Simulation summary

CdCl2-type cobalt(II) chloride, sheet, 5 layers thick / HSE03 / largest spin moment on one atom: 2.686 μB
Zr4NbN5 (space group C2/m, monoclinic) / PET-OMat-S (machine-learned potential) / energy of formation: -1.65 eV per atom
Pb2CuTeO6 (space group I4/m, tetragonal), N_O (1-fold site), 1/30 substitution / PBEsol (remark: doubtful: the moment doesn't fit the electron count, so bands are partly filled on this k-mesh) / net spin moment of the cell: 4.629 μB / largest spin moment on one atom: 0.536 μB
L10 NiFe (space group P4/mmm), (101) surface, 12.3 Å film / PBE / work function: 4.86 eV
In3Al3Sb2PAs3 (space group P31m, trigonal) / PBE / volume: 28.0 Å³ per atom
Pd4GeSi (space group P-6, hexagonal), neutral V_Ge (9-fold site), supercell size: 36 atoms, reference: pure elements / PET-OMAD-S (machine-learned potential) / defect formation energy: 2.01 eV
ZrTiSi4 (space group Amm2, orthorhombic), (010) slab, 3.6 Å thick / LDA / density of states within about 0.2 eV of the Fermi level: 0.971 states/eV per atom
WMo3S8 (space group P-6m2, hexagonal), neutral V_Mo (site 1 of 2), 48-atom supercell / PBE+D3(BJ) (remark: doubtful: the moment doesn't fit the electron count, so bands are partly filled on this k-mesh) / net spin moment of the cell: 1.804 μB / largest spin moment on one atom: 0.246 μB
MnAu2Al (space group Fm-3m), (110) surface, 4.5 Å film / LDA (remark: doubtful: it includes the strain energy of another functional's geometry) / surface energy: 1.60 J/m²
rhombohedral aluminium fluoride, Ga_Al, 1/8 substitution / r²SCAN / lattice constant a: 4.880 Å / lattice constant c: 12.56 Å / mean distance from the doped site to its 6 nearest neighbours: 1.880 Å / change in volume per atom: 0.975 %
AuCu (space group P-6m2), (11-20) surface, 8.6 Å film / EAM (force field) / surface energy: 1.64 J/m²
YAgTe2 (space group P-42_1m, tetragonal), (100) slab, 17.3 Å thick / PBE / ionization potential: 5.22 eV
FeB-type HfSi (space group Pnma) / AM05 / density of states within about 0.4 eV of the Fermi level: 0.277 states/eV per atom
SnGeSi4O12 (space group C2, monoclinic) / PBEsol / energy of formation: -2.42 eV per atom
Na2Mg2SbAs (space group Pmma) / PBE / calculated smallest direct gap: 1.047 eV
Ge3Si3N8 (space group R3, rhombohedral), C_N (next to 3 Si), 1/16 substitution / HSE06 (remark: doubtful) / calculated widest gap near the Fermi level: 2.392 eV
W2SeTe3 (space group C2/m, monoclinic), sheet, 1 ML / HSE06@PBE (remark: doubtful) / electron affinity: 3.02 eV
AgBiCrMoO8 (space group I-4) / PBE (remark: doubtful) / hole mass (harmonic mean over directions): 6.379 m_e
zinc-blende gallium nitride (space group F-43m, cubic), (110) slab, 8.0 Å thick / PET-OMat-S+D3(BJ) (machine-learned potential) / surface energy: 2.14 J/m²
CdZnTeSe (space group R3m, rhombohedral) / PBEsol / volume: 28.1 Å³ per atom
HfSSe (space group C2/m, monoclinic), sheet, 3 layers thick / PBE+D3(BJ) / ionization potential: 5.76 eV
Al4P3As (space group Cm, monoclinic), (010) slab, 9.8 Å thick / SCAN / calculated band gap: 1.21 eV
zirconium germanate (space group Cmmm, orthorhombic), neutral V_Ge, supercell size: 24 atoms, reference: pure elements / PBE (remark: doubtful: it includes the strain energy of another functional's geometry) / defect formation energy: 9.17 eV
Ga3As2Bi (space group I-4m2, tetragonal), (100) slab, 8.5 Å thick / r²SCAN / ionization potential: 4.52 eV
antiperovskite Sr3PbO (space group Pm-3m) / PBE0 / calculated widest gap near the Fermi level: 0.851 eV / calculated gap between filled and empty levels: 0.851 eV
3R graphite (carbon), sheet, 1 ML / r2SCAN+rVV10 / cleavage energy: 0.36 J/m²
hafnium diselenide, Ti_Hf in a sheet, 1/12 substitution / PBEsol / ionization potential: 5.41 eV
K2CuTiS4 (space group P-6m2, hexagonal) / PW91 (remark: doubtful: the run may have ended in a false, metastable or unconverged electronic or spin state) / density of states within about 0.4 eV of the Fermi level: 0.538 states/eV per atom / largest spin moment on one atom: 0.000 μB
chalcopyrite silver thiogallate / PBE / lattice constant a: 5.772 Å / lattice constant c: 10.62 Å / density: 4.540 g/cm³ / mean distance to the nearest neighbour: 2.378 Å / shortest distance between two atoms: 2.317 Å [lab value: a = 5.755, c = 10.28 Å (chalcopyrite, 298 K), density 4.7 g/cm³]
indium monoselenide (space group R3m, rhombohedral), sheet, 2 layers thick / TPSS / electron affinity: 4.49 eV [lab value: InSe (layered, R3m): electron affinity 4.45 eV (few layers)]
4Hc-tantalum diselenide (space group P6_3mc, hexagonal), Cl_Se (site 2 of 4), 1/24 substitution / PET-OMAD-S (machine-learned potential) (remark: doubtful: it includes the strain energy of another functional's geometry) / substitution energy: -0.76 eV
In6AsSb5 (space group Cm, monoclinic) / PET-OMat-S (machine-learned potential) / bulk modulus: 40 GPa